DFT results

* Sc2In3AlN6 [P2/m]: DFT-PBEsol ΔE_mix vs. P2/m Sc5AlN6 and P2/m In5AlN6 50.57 meV atom⁻¹
* InBiSe3, neutral indium vacancy (V_In) in a sheet, 20 atoms per supercell, pure elements as reference: PBE+D3(BJ) (remark: doubtful: it includes the strain energy of another functional's geometry) formation energy E_f 3.9 eV
* Sb2SeTe2 [R3m, No. 160], isolated sheet, 1-layer-thick film: HSE06@PBE calculated lowest direct bandgap 1.210 eV; vs expt.: bulk Sb2SeTe2 (R-3m): band gap 0.34 eV (296 K, optical transmission)
* ordered Ge0.75Si0.25 [P1, No. 1], aluminum at the germanium position (Al_Ge) (site 1 of 9), 1 out of 27: DFT-PBE calculated maximum bandgap in the neighbourhood of the Fermi energy 0.357 eV, calculated E_gap (HOMO-LUMO) 0.000 eV
* Sn4KP3O12 [R3c, No. 161]: LAK (remark: doubtful: the result may have an error that comes from the set-up or the analysis) CBM effective mass 1.30 m_0
* SnSi2Ge3 [P3m1, No. 156]: DFT-PBEsol cell length a 4.050 Å, lattice parameter c 9.949 Å
* Cu [Fm-3m], (110) surface, 7.6 Å film: DFT-PBEsol avg. NN distance rNN 2.465 Å, vertical distance between the film's topmost and bottommost nuclei 6.156 Å, minimum distance between any two atoms 2.463 Å
* CdI2-type SnSe2: PBE+D3 calculated E_gap 0.3 eV; vs expt.: band gap 1.0 eV
* PbSnS2 [P4/mmm, No. 123]: DFT-PBE (remark: doubtful: it includes the strain energy of another functional's geometry) formation energy from the elements -0.5 eV/atom
* Zr4CN [Cmmm], (100) surface, 7.6 Å film: WC work function φ 3.0 eV
* LaCuOSe [P4/nmm]: DFT (LDA) calculated maximum bandgap in the neighbourhood of the Fermi energy 1.434 eV, calculated E_gap (HOMO-LUMO) 1.434 eV; vs expt.: band gap 2.8 eV (direct)
* SnSiGeO6 [P1, No. 1]: DFT-PBEsol transverse sound velocity vt of the polycrystalline aggregate 2.087 km/s, Debye temperature (elastic) 283.6 K